Compound  Space group  System  expt.  Functional  Volume [Å3/atom]
CdMgO2  R-3m  biaxially strained by -1% in the (0001) plane  -  mBEEF  11.1
Ba2Zn4Bi3P  C222  -  -  r2SCAN+SOC  26.5
SrRuTeO6  P312  -  -  optB88-vdW  14.4
SnPb2SrTe4  P2/m  -  -  SevenNet-l3i5 (machine-learned potential)  35.7
Cd2SSe  P-4m2  +1.5% biaxial strain in the (110) plane  -  PBEsol  26.7
AlAgTi  P6_3/mmc  -  -  PET-OMat-S (machine-learned potential)  16.8
SnCs2F6  P-3m1  -  -  r2SCAN+SOC  19.3
half-Heusler PdScSb  F-43m  biaxially strained by +0.5% in the (001) plane  -  r²SCAN  21.4
HgZnTe2  Pmn2_1  under 1 GPa  -  PBEsol  30.3
WCdBa2O6  I4/m  under 4 GPa  -  SevenNet-l3i5 (machine-learned potential)  14.8
KCl  P6_3/mmc  -  KCl (Fm-3m): volume = 31.15 Å³/atom (diffraction)  r²SCAN  38.6
Ir  I4/mmm  -  Ir (Fm-3m): volume = 14.15 Å³/atom (diffraction)  r²SCAN  14.7
CaHfGa  P4/nmm  -  -  WC  24.5
SiGe  R-3m  -  -  LDA  20.9
Si2GeC  P-4m2  -  -  LDA  14.5
VIrPb  F-43m  -  -  LDA  18.6
AlIn3N4  P-43m  biaxially strained by -1% in the (001) plane  -  GFN1-xTB (tight binding)  15.8
Cd5SSe3Te  I4mm  -  -  PET-OMAD-S (machine-learned potential)  22.9
CaSF  C2/m  -  -  HSEsol+SOC  17.2
CuBC4N4  P-43m  -1.2% biaxial strain in the (111) plane  -  r²SCAN  15.5
Nb2Mg2O7  C2/m  -  -  LDA  13.2
BeMgPH  P3m1  -  -  HSE06  12.0
β-NaS  -  -  NaS (R-3m): volume = 26.23 Å³/atom (diffraction)  PBEsol  21.7
Al4Cu3Ru  P4/mmm  -  -  r²SCAN  13.0
ZnCd4SeTe4  R3m  -  -  r2SCANh  32.4
WSi  P4/nmm  -  -  PET-OMAD-S (machine-learned potential)  13.9
TaKO3  R-3  -  TaKO3 (Pm-3m): volume = 12.69 Å³/atom (298 K, diffraction)  PBEsol  15.1
W2GaCuO6  R3  -  -  PBEsol  10.4
PtRhIrTi  Pmmm  -1.5% strain applied along the [100] axis  -  r²SCAN  14.3
InAl2P3  P6_322  biaxially strained by -3.6% in the (10-10) plane  -  r²SCAN  17.2
NbZr3Si4  Pm  -  -  r²SCAN  17.0
InGaB2P4  Amm2  -  -  AM05  16.5